Simulation summary

* InSbSeTe2 (R3m): PET-OMAD-S+D3(BJ) (machine-learned potential) (remark: without LO-TO splitting) highest Γ-point phonon frequency 183 cm^-1
* (0 1 0) Ti2SiGe surface (P-6m2), thickness t = 5.2 Å: optB88-vdW electronic density of states near the Fermi level (within about 0.2 eV) 0.892 states/eV per atom
* Al7P3Sb3As (P1): PBE formation energy -0.38 eV per atom
* ScGaO3 (R3c): HSE06 computed VBM–CBM gap 5.73 eV
* SrZn2Sb2 (P-3m1), Ge_Sb, 1/12 substitution: PBEsol energy of substitution 0.57 eV
* (11-20) BeGeAs2 surface (P3m1), thickness t = 3.8 Å: PBE (remark: doubtful: it includes the strain energy of another functional's geometry) surface energy 0.52 J/m²
* CuP2 (P21/c), (001) surface, 13.9 Å film: PBE+D3(BJ) (remark: doubtful: it includes the strain energy of another functional's geometry) surface energy 1.59 J/m²
* 8H-ZnS (P63mc), neutral Zn vacancy (site 3 of 4), 48-atom cell: PBEsol (remark: doubtful: the moment doesn't fit the electron count, so bands are partly filled on this k-mesh) M_tot per cell 0.851 Bohr magnetons, largest atomic spin magnetic moment 0.091 Bohr magnetons
* C11b tungsten disilicide, In_Si, 1/18 substitution: LDA (remark: doubtful: it includes the strain energy of another functional's geometry) energy of substitution 2.39 eV
* NiCu (P-6m2), (11-20) surface, 6.2 Å film: PBE surface energy 1.94 J/m²
* BiSbSeTe2 (Pm), free-standing 2D crystal, layer count 1: r²SCAN+D3(BJ) (remark: doubtful) conduction band minimum below the vacuum level 4.61 eV
* rutile titania (P42/mnm), neutral V_Ti, 24-atom supercell: PBEsol (remark: doubtful: the moment doesn't fit the electron count, so bands are partly filled on this k-mesh) M_tot per cell 3.84 Bohr magnetons, largest atomic spin magnetic moment 0.743 Bohr magnetons
* As2Se3 (C2/m): r²SCAN (remark: doubtful: it includes the strain energy of another functional's geometry) formation energy -0.09 eV per atom [measured: As2Se3 (P21/c): formation enthalpy = -85.9 kJ/mol (at 298 K, by fluorine combustion calorimetry)]
* Hf5TiMo2N4 (C2): PET-OMAD-S (machine-learned potential) formation energy -1.15 eV per atom
* ZrTi3Si8 (Amm2), neutral V_Si (next to 4 Si, 3 Ti and 1 Zr), vs. pure elements, 36 atoms/cell: PET-OMat-S (machine-learned potential) formation energy E_f 1.36 eV
* NaLiBa2As2 (P-62m), Sb_As (next to 6 Ba and 3 Na), 1/12 substitution: HSE06@PBE computed largest energy gap near the Fermi level 1.306 eV, computed E_gap (HOMO-LUMO) 1.306 eV
* β-MoSi2 (P6222), (11-20) surface, 6.1 Å film: LDA (remark: doubtful: it includes the strain energy of another functional's geometry) surface energy 2.53 J/m²
* (11-20) GaAl3As3Bi surface (R3m), thickness t = 6.2 Å: r²SCAN average distance from each atom to its closest neighbor 2.481 Å, z_max − z_min of the slab's atomic positions 5.170 Å, separation of the closest pair of atoms 2.422 Å
* (1 1 0) FePd3 surface (Pmmm), thickness t = 4.5 Å: PBE (remark: doubtful) spin polarization near EF -47.92 %
* (0 1 0) GeSi2N4 surface (P21/m), thickness t = 4.4 Å: LDA conduction band minimum below the vacuum level 5.66 eV
* Sc5InN6 (Cmmm), O_N (site 3 of 4), 1/12 substitution: PBE energy of substitution -2.88 eV
* AgAl3, (100) film, about 10 Å thick ({111} on the underlying cubic axes): LDA electronic density of states near the Fermi level (within about 0.2 eV) 0.343 states/eV per atom
* TaWN2 (Pmm2), Cl_N (next to 4 Ta and 2 W), 1/16 substitution: PBEsol lattice constant a 2.905 Å, b lattice parameter 2.911 Å, lattice parameter c 5.036 Å, mean dopant–neighbour distance over the 6 closest atoms 2.349 Å, lattice volume change on a per-atom basis 2.754 %
* lead(II) sulfide (I4/mmm), neutral V_S, biaxially strained by +2.25% in the (001) plane, cell of 32 atoms: PBE computed E_gap (HOMO-LUMO) 0.000 eV